r²SCAN run on δ-dinickel silicide finished: width of the hyperbolic range of photon energy = 0.00 eV, chroma C* = 5, lightness L* = 76.5, redness a* = 1, yellowness b* = 5, least plasma energy over polarisations = 4.24 eV
r²SCAN run on TiAs (space group P63/mmc) finished: resistivity at 300 K of a square wire 8 nm wide in r2SCAN, with any correction for spin-orbit coupling = 53.5 μΩ cm, Drude lifetime of the electrons at 300 K in r2SCAN, with any correction for spin-orbit coupling = 20.0 fs, phonon-limited resistivity at 77 K by Ziman's formula in r2SCAN, with any correction for spin-orbit coupling = 3.96 μΩ cm, plasma energy in r2SCAN, with any correction for spin-orbit coupling = 2.58 eV, rise of the phonon-limited resistivity with temperature at 300 K in r2SCAN, with any correction for spin-orbit coupling = 0.385 % per K, ratio of the highest to the lowest resistivity by direction in r2SCAN, with any correction for spin-orbit coupling = 1.39
HSE06 run on α-strontium metatantalate finished: volume = 13 Å³/atom; vs observed: volume 13.12 Å³/atom (diffraction)
PBEsol run on TiVGaN (space group P6₃mc, No. 186) finished: net magnetic moment = 0.0 μB/atom